First-principles data

We ran GGA-PBEsol on orthorhombic As1 P1 Pt10 Tl2 (Pmmm, No. 47) and found that its bulk elastic modulus is 219 GPa.
We ran PET-MAD-S 1.6 (machine-learned potential) on SnGe5N8 (I-4) and found that its bulk elastic modulus is 187 GPa.
We ran MACE-MPA-0 (machine-learned potential) on SnMg3Hf4O12 (Im-3) and found that its bulk elastic modulus is 186 GPa.
When HgCdS2 (P63mc) is calculated with Stillinger-Weber (force field), the bulk elastic modulus is 65 GPa.
When B2NP (P3m1) is calculated with GGA-PBE, the bulk elastic modulus is 214 GPa.
When trigonal S4 Se2 Sn3 (P3̄m1, No. 164) is calculated with PBE+D3(BJ), the bulk elastic modulus is 35 GPa.
When θ-TaN (P-6m2) is calculated with PET-OMAD-S (machine-learned potential), the bulk elastic modulus is 315 GPa. When TaN (P-6m2) is measured, the bulk modulus is 351 GPa (powder, in situ high-pressure X-ray diffraction).
We ran PET-OMat-S+D3(BJ) (machine-learned potential) on rhombohedral Cd2 I1 P1 (R3m, No. 160) and found that its bulk elastic modulus is 29 GPa.
We ran PET-OMat-S (machine-learned potential) on hexagonal Co3 Pd1 (P6̄m2, No. 187) and found that its bulk elastic modulus is 179 GPa.
We ran GGA-PBEsol on L12 TaCo3 (Pm-3m) and found that its bulk elastic modulus is 274 GPa.
When trigonal Hf1 N3 Ti1 V1 (P3̄m1, No. 164) is calculated with PET-OMAD-S (machine-learned potential), the bulk elastic modulus is 273 GPa.
We ran GFN1-xTB (tight binding) on face-centered cubic Ru and found that its bulk elastic modulus is 213 GPa. In experiments on Ru (hcp, P63/mmc), the bulk modulus is 320.8 GPa.
We ran MACE-MPA-0+D3(BJ) (machine-learned potential) on monoclinic Hg3 S2 Te1 (C2, No. 5) (P1 order with 13% unlike pairs) and found that its bulk elastic modulus is 24 GPa.
When trigonal Al1 Li1 S2 (P3m1, No. 156) is calculated with SevenNet-l3i5 (machine-learned potential), the bulk elastic modulus is 23 GPa.
We ran GGA-PBEsol on cubic As1 Ni1 Sc1 (F4̄3m, No. 216) and found that its bulk elastic modulus is 129 GPa.
We ran Stillinger-Weber (force field) on rhombohedral Hg1 S1 Se1 Zn1 (R3m, No. 160) and found that its bulk elastic modulus is 68 GPa.
When BaCaSb4 (Pm) is calculated with PET-OMat-S (machine-learned potential), the bulk elastic modulus is 31 GPa.
When diamond cubic Si (Fd-3m) is calculated with GGA-PBEsol, the bulk elastic modulus is 94 GPa. Experimentally, it has a bulk modulus of 98 GPa (diamond).
When rhombohedral Cl1 Lu1 P1 Sc1 (R3m, No. 160) is calculated with SevenNet-0 (machine-learned potential), the bulk elastic modulus is 39 GPa.
We ran GGA-PBE on cubic In3 La1 (Pm3̄m, No. 221) and found that its bulk elastic modulus is 47 GPa.
When monoclinic N3 Ti1 Zr2 (C2/m, No. 12) is calculated with PET-MAD-S 1.6 (machine-learned potential), the bulk elastic modulus is 218 GPa.
We ran MACE-MPA-0 (machine-learned potential) on tetragonal Cr1 Fe1 Ni3 Pt3 (P4̄m2, No. 115) and found that its bulk elastic modulus is 213 GPa.
When zinc-blende InP (F-43m) is calculated with LDA, the bulk elastic modulus is 71 GPa. Experiment gives it a bulk modulus of 71.1 GPa.
We ran GGA-PBE on As1 Ga1 and found that its bulk elastic modulus is 61 GPa. Experiment gives As1 Ga1 (F-43m) a bulk modulus of 75 GPa (cubic).
When orthorhombic Mo1 Si2 Ti1 (Pmm2, No. 25) is calculated with PET-OMat-S (machine-learned potential), the bulk elastic modulus is 168 GPa.
When rhombohedral Al1 In1 S6 Sc2 (R3, No. 146) is calculated with MACE-MPA-0 (machine-learned potential), the bulk elastic modulus is 80 GPa.
When trigonal Hg3 Se1 Te5 Zn3 (P3m1, No. 156) is calculated with MACE-MPA-0+D3(BJ) (machine-learned potential), the bulk elastic modulus is 47 GPa.
We ran MACE-MPA-0 (machine-learned potential) on trigonal Be1 Hg2 Te3 (P3m1, No. 156) and found that its bulk elastic modulus is 40 GPa.
We ran r²SCAN on tetragonal La1 Mg7 (P4/mmm, No. 123) and found that its bulk elastic modulus is 38 GPa.
When rhombohedral Ge2 Rh3 Se2 (R3̄m, No. 166) is calculated with r²SCAN, the bulk elastic modulus is 119 GPa.
When orthorhombic Al3 As1 P2 (Imm2, No. 44) is calculated with MACE-MPA-0 (machine-learned potential), the bulk elastic modulus is 94 GPa.
When cubic Al2 Ca1 S4 (Fd3̄m, No. 227) is calculated with vdW-DF-cx, the bulk elastic modulus is 73 GPa.